With TPSS, we obtain for La2AlSn [Amm2] (remark: doubtful: it includes the strain energy of another functional's geometry) a heat of formation of -0.6 eV atom⁻¹. Calculations on BiCsTe2 [R3m] with revTPSS yield a calculated Eg of 1.1 eV. With HSE06+BSE, we obtain for AlB5N6 [P3m1] (+0.75% biaxial strain in the (0001) plane) a lowest direct exciton binding energy of 0.766 eV, an EX (lowest bright state) of 5.661 eV and a refractive index n at 589 nm with electron-hole interaction of 2.147. Calculations on Pb2SSnTe2 [P3m1] (-1.6% biaxial strain in the (0001) plane) with PET-OMat-S (machine-learned potential) yield a V/N of 31 A^3/atom. With r²SCAN+SOC, we obtain for Ag2Cu2Se4Ti [I-42m] a directionally averaged hole effective mass (harmonic mean) of 0.776 m_0. With Stillinger-Weber (force field), we obtain for zinc(II) sulfide [P3m1] (-2% biaxial strain in the (11-20) plane) a V/N of 19 A^3/atom. Measurements on unstrained ZnS (8-layer polytype, P63mc) find a volume of 19.71 Å³/atom (diffraction). Calculations on Ga3Al3As4Sb2 [Cm] with GGA-PBEsol yield a modulus of rigidity (Hill average) of 34.91 GPa, a VRH Young's modulus of 88.24 GPa, a maximum phonon frequency at Γ (simulation cell) of 358.8 cm⁻¹, a νH of 0.264, a Vickers hardness HV from an empirical formula of 5.271 GPa and a polycrystalline longitudinal sound velocity of 4.832 km/s. With HSE06 hybrid DFT, we obtain for CNbV [P2_1/m] a density of states N(E) averaged over approximately EF ± 0.2 eV of 0.243 states/eV per atom.